Formula  Symmetry  Case  Theory  Average volume per atom [Å3/atom]  experiment
tantalum pentoxide (Ta2O5)  Pmmn  +1.6% biaxial strain in the (100) plane  GGA-PBEsol  14  unstrained Ta2O5 (Pmmm): volume = 12.73 Å³/atom (diffraction)
Fr2NaGaCl6  Fm-3m  -  GGA-PBEsol  28  -
V4FeNi  P4/mmm  -  PET-OMat-S (machine-learned potential)  13  -
Pb2AlNbO6  Fm-3m  -  HSE  12  -
B2Al4P5As  P3m1  -  r²SCAN  18  -
Ag2ZnSiO4  Pc  +1.5% biaxial strain in the (001) plane  PET-MAD-S 1.6 (machine-learned potential)  13  unstrained Ag2ZnSiO4 (Pc): volume = 12.98 Å³/atom (diffraction)
ordered W0.75Mo0.25Ta2  Immm  at 8 GPa  EAM (force field)  17  -
NiBiIn4  P4/mmm  -  optPBE-vdW  27  -
TiNH  F-43m  -  HSE  8  -
zinc tin phosphide (ZnSnP2)  P-4m2  +2% biaxial strain in the (001) plane  GGA-PBEsol  23  -
GaAl2As3  Imm2  at 1 GPa  PET-OMat-S (machine-learned potential)  23  -
Ag2ZnGeS2Te2  Fmm2  -  PET-OMAD-S (machine-learned potential)  25  -